kieserite-type CoSO4·H2O: theory against experiment

### Density
| source | value | notes |
|---|---|---|
| lab | 3.08 g/cm³ | monoclinic, 298 K |
| lab | 3.13 g/cm³ | - |
| lab | 3.075 g/cm³ | - |
| r²SCAN+U | 3.24 g/cm³ | calculated |
| DFT (PBE) | 3.11 g/cm³ | calculated |
| r²SCAN+rVV10 | 3.34 g/cm³ | calculated |
| DFT (r2SCAN) | 3.26 g/cm³ | calculated |
| r²SCAN+U+rVV10 | 3.31 g/cm³ | calculated |

### Formation energy
| source | value | notes |
|---|---|---|
| lab | -1199 kJ/mol for CoH2SO5, or -1.381 eV/atom | formation enthalpy, 298.15 K, compiled experimental value |
| r²SCAN+U | -1.432 eV/atom | calculated |
| r²SCAN+U+rVV10 | -1.416 eV/atom | calculated |
| DFT (PBE) | -1.111 eV/atom | calculated |
| DFT (r2SCAN) | -1.32 eV/atom | calculated |
| r²SCAN+rVV10 | -1.358 eV/atom | calculated |

### Bulk modulus
| source | value | notes |
|---|---|---|
| lab | 53 GPa | single crystal, 295 K, single-crystal XRD in a diamond anvil cell |
| r²SCAN+U | 60.9 GPa | calculated |